Crystal  Space group  System  Method  Result  lab value
Zn₄S₂SeTe  No. 156  -  DFT (PBE)  volume 23.3 Å^3/atom  -
FeB₂  No. 191  uniaxially strained by -1.2% along [0001]  DFT (PBEsol)  DOS within ~0.2 eV of E_F 0.605 states/eV per atom; average band velocity magnitude at E_F 3.569 10⁵ m/s; spin polarization around the Fermi energy -38.90 %; maximum atom-resolved spin moment 0.575 μ_B; strain energy per atom 0.635 meV atom⁻¹; longitudinal stress in uniaxial tension (+) or compression (−) -2.639 GPa  -
K4SnS4  P-43m  -  DFT (PBE)  G_H 7.80 GPa; VRH-averaged elastic modulus E 20.18 GPa; c11 29.16 GPa; c12 9.80 GPa; c44 6.75 GPa  -
Sn₂NaAs₂  No. 166  -  rev-vdW-DF2  volume 26.2 Å^3/atom  volume 25.55 Å³/atom (diffraction)